{"formula": "Sc6Sn2C", "sg": "P-3m1", "xc": "r²SCAN", "heat of formation [eV per atom]": -0.70}
{"formula": "LaYCN2O2", "sg": "P3m1", "xc": "vdW-DF3-opt1", "volume [Å3/atom]": 15.1}
{"formula": "ordered Ta0.25Nb0.75", "sg": "Cmcm", "xc": "HISS", "calculated band gap [eV]": 0.00}
{"formula": "Zr2Co", "sg": "I4/mmm", "xc": "LDA", "volume [Å3/atom]": 17.1, "experiment": "Zr2Co (I4/mcm): volume = 18.62 Å³/atom (diffraction)"}